We ran PBEsol on the (110) orthorhombic Fe2PtPd surface in Pmmm (4.3 Å thick film) and found that its vacuum work function is 5.0 eV.

When P_S in a sheet of tantalum disulphide (TaS2) (1 of 24 replaced) is calculated with RPBE, the vacuum work function is 5.9 eV.

When a sheet of trigonal PtSeTe in P3m1 (2-layer stack) is calculated with PBEsol (remark: doubtful), the vacuum work function is 5.2 eV.

When the (11-20) rhombohedral NiFe surface in R-3m (7.4 Å thick film) is calculated with PBEsol, the vacuum work function is 4.3 eV.

We ran r2SCAN on a (100)-oriented surface of tetragonal niobium monoarsenide (NbAs) in I4_1md (6.9 Å thick film) and found that its vacuum work function is 4.7 eV.

We ran PBE on the (11-20) hexagonal Ge3C surface in P6_3mc (5.5 Å thick film) and found that its vacuum work function is 4.6 eV.

We ran PBE on the (110) B2 YCu surface (12.3 Å thick film) and found that its vacuum work function is 3.3 eV.

We ran RPBE on a (10-10)-oriented surface of hexagonal vanadium(III) nitride (VN) in P6_3/mmc (4.8 Å thick film) and found that its vacuum work function is 3.9 eV. When VN (Fm-3m) is measured, the work function is 3.56 eV.

We ran PBE on the (010) monoclinic ordered Zr0.5Ti0.5Si2 surface in P2_1/m (5.4 Å thick film) and found that its vacuum work function is 4.3 eV.

We ran LDA on the (001) surface of Al in Fm-3m (12.1 Å film) and found that its vacuum work function is 4.3 eV. Measurements on it find a work function of 4.41 eV (fcc, (001) face).

When the (010) orthorhombic InAl2As2Sb surface in Imm2 (6.4 Å thick film) is calculated with PBEsol, the vacuum work function is 4.9 eV.

We ran PBE+D3(BJ) on a sheet of monoclinic YCI in C2/m (2-layer stack) and found that its vacuum work function is 4.4 eV.

When the (10-10) trigonal Ti4Al2CN surface in P-3m1 (7.9 Å thick film) is calculated with PBE, the vacuum work function is 3.9 eV.

We ran PBEsol on a (110) film of vanadium metal (V) (~11 Å thick) and found that its vacuum work function is 5.0 eV.

When a (10-10) film of tantalum(III) nitride (TaN) (ca. 8 Å thick, outermost tantalum exchanged for vanadium) is calculated with PBE, the vacuum work function is 3.8 eV.

We ran PW91 on the (010) surface of Pt2Mo-type VNi2 in Immm (8.8 Å film) and found that its vacuum work function is 4.2 eV.

We ran PBE on the (11-20) trigonal CaAl2Si2 surface in P-3m1 (6.2 Å thick film) and found that its vacuum work function is 4.2 eV.

We ran optB88-vdW on a sheet of graphite (carbon) in P6_3/mmc (1 layer thick) (remark: doubtful) and found that its vacuum work function is 4.4 eV. Experiment gives C (P63/mmc) a work function of 4.8 eV (film, 7 layers, Kelvin probe force microscopy in ultra-high vacuum).

We ran rev-vdW-DF2 on a sheet of ZrSiTe in P4/nmm (1 layer) and found that its vacuum work function is 4.9 eV.

When the (10-10) hexagonal TiCrP surface in P-62m (11.1 Å thick film) is calculated with PBE (remark: doubtful), the vacuum work function is 4.0 eV.

When the (110) cubic TaTi surface in Pm-3m (11.6 Å thick film) is calculated with PBE, the vacuum work function is 4.5 eV.

We ran PBEsol on As_Te (site 3 of 6) in a sheet of BiSb3Te6 (1 of 18 replaced) and found that its vacuum work function is 4.5 eV.

When the (001) surface of InGaBi2 in P-4m2 (9.6 Å film) is calculated with PBEsol, the vacuum work function is 4.4 eV.

We ran r2SCAN on the (100) tetragonal FeCoB2 surface in I-4m2 (7.3 Å thick film) (remark: doubtful) and found that its vacuum work function is 4.8 eV.